DFT results

* Ga3Al2P3As2 (R3m, No. 160): HSE06 calculated smallest direct gap 2.118 eV, hole mass (harmonic mean over directions) 0.249 m_e
* kotulskite (PdTe) (P63/mmc, No. 194), +1.2% axial strain in the [1-100] direction: r2SCAN+rVV10 volume 21.6 Å³/atom; vs measured: unstrained PdTe (P63/mmc): volume 21.17 Å³/atom (diffraction)
* AlB3As4 (R3m, No. 160), under 8 GPa: r²SCAN (remark: doubtful: the gap is so narrow that the bands may be crossed or inverted) calculated smallest direct gap 1.288 eV
* Ag2HfI6 (R-3, No. 148): vdW-DF volume 39.9 Å³/atom
* Cd3ZnS3Te (Pm), -1% biaxial strain in the (010) plane: HSE06 (remark: without LO-TO splitting) top optical phonon 300 cm-1
* ZnGa2S2Te2 (C2, No. 5): HSE06 elastic Debye temperature 251.4 K
* SnSi5 (I-4m2, No. 119), under 1.5 GPa: LDA volume 21.3 Å³/atom
* BaCO3 (R3m), +0.5% biaxial strain in the (0001) plane: r2SCAN+rVV10 (remark: doubtful: it relaxed to a cell whose proportions differ from the given one's by over 8%) calculated band gap 5.35 eV
* AuCuAl2O4 (P-6m2, No. 187): GGA-PBEsol calculated band gap 1.07 eV
* Zn7S6Te (Imm2, No. 44): PET-OMAD-S (machine-learned potential) bulk modulus 70 GPa
* Cr2AlB (P63/mmc, No. 194), +0.8% axial strain in the [11-20] direction: HSE06 density of states within about 0.2 eV of the Fermi level 0.195 states/eV per atom, energy relative to the unstrained cell -0.137 meV/atom, uniaxial stress, positive in tension 0.392 GPa
* La2Ag3AuSi4 (C222, No. 21), under 1.5 GPa: r²SCAN lattice constant a 6.092 Å, lattice constant b 10.51 Å, lattice constant c 6.067 Å, density 7.790 g/cm³, mean distance to the nearest neighbour 2.620 Å, shortest distance from Au to its first shell of neighbours 2.584 Å